Calculated properties

siderite (iron(II) carbonate) [#167] / AM05 / atomic volume: 9 A^3/atom; vs experimental value: volume 9.76 Å³/atom (diffraction)
dolomite (calcium magnesium dicarbonate) / optB86b-vdW / atomic volume: 11 A^3/atom; vs experimental value: volume 10.69 Å³/atom (diffraction)